Simulation summary

With DFT (LDA), we obtain for PbSi7C8 (P3m1) (at 8 GPa) a V/N of 11 Å³ per atom.
With Buckingham (force field), we obtain for TiO₂(B) (+1.2% uniaxial strain along [001]) a V/N of 12 Å³ per atom. Measurements on unstrained TiO2 (P42/mnm) find a volume of 10.39 Å³/atom (diffraction).
With DFT-PBEsol, we obtain for Ta₂CuAgO₆ (R32, no. 155) a V/N of 11 Å³ per atom.
With DFT-r2SCAN, we obtain for NiPd₂RuGe₂ (P4̄m2, no. 115) a V/N of 14 Å³ per atom.